First-principles data

Nb5Ir7 (Pmm2), tantalum substitutional on niobium (Ta_{Nb}) (site 2 of 3), 20% Ta substitution by DFT-HSE06 → density of electronic states g(E) within roughly 0.4 eV on either side of the Fermi level 0.626 states/eV per atom
RbCuFCl2 (I4/mcm) by DFT-r2SCAN → density of electronic states g(E) within roughly 0.4 eV on either side of the Fermi level 0.217 states/eV per atom
MgPd2Ag (P4/mmm), neutral silver-on-magnesium antisite defect (Ag_{Mg}), 32-site supercell by rev-vdW-DF2 → density of electronic states g(E) within roughly 0.4 eV on either side of the Fermi level 0.369 states/eV per atom
lanthanum orthoferrite (LaFeO3) (Imma) by mBEEF → density of electronic states g(E) within roughly 0.4 eV on either side of the Fermi level 0.180 states/eV per atom, spin polarisation of the electronic states near the Fermi level -36.42 %, maximum local spin moment 4.148 μB [experiment: LaFeO3 (Pnma): ordered moment 3.77 μB (powder, for Fe, time-of-flight neutron diffraction)]
Sc2PtPd (P4/mmm) by HISS → density of electronic states g(E) within roughly 0.4 eV on either side of the Fermi level 0.449 states/eV per atom
Sr5Ga9 (R-3m) by r²SCAN+SOC → density of electronic states g(E) within roughly 0.4 eV on either side of the Fermi level 0.360 states/eV per atom
Ba3Mg2Al7 (C2/m), neutral interstitial hydrogen (H_{i}), 36-site supercell by r²SCAN+rVV10 → density of electronic states g(E) within roughly 0.4 eV on either side of the Fermi level 0.405 states/eV per atom
WMo2Cr (P4/mmm) by r²SCAN-L → density of electronic states g(E) within roughly 0.4 eV on either side of the Fermi level 0.700 states/eV per atom
Ir3PtGe4 (Pm), neutral missing platinum atom (V_{Pt}), 32-site supercell by DFT-r2SCAN → density of electronic states g(E) within roughly 0.4 eV on either side of the Fermi level 0.343 states/eV per atom
AgCu4Al3 (Pmma), Cd substituting for Ag, 1 in 4 by DFT-r2SCAN → density of electronic states g(E) within roughly 0.4 eV on either side of the Fermi level 0.224 states/eV per atom
Y3PtPd2In3 (P31m) by DFT-r2SCAN → density of electronic states g(E) within roughly 0.4 eV on either side of the Fermi level 0.617 states/eV per atom
Nb2Cr3Si (R-3m) by r²SCAN-L → density of electronic states g(E) within roughly 0.4 eV on either side of the Fermi level 0.656 states/eV per atom